First-principles data

FeKLa2O6 (space group R-3) / HSE06 / largest local spin magnetic moment μ_spin 2.807 μB
HgHfPd (space group P4/nmm) / optB88-vdW / density of states within about 0.2 eV of the Fermi energy 0.499 states/eV per atom
O4PtRu (space group Cmmm) / MS0 / volume 10.7 Å³ per atom
defect chalcopyrite manganese thiogallate, +3% (001) biaxial strain, out-of-plane dimension fixed / DD-r2SCANH / calculated band gap 3.52 eV [measured: unstrained MnGa2S4 (I-4): band gap 3.47 eV (single crystal, in the basal plane, spectroscopic ellipsometry)]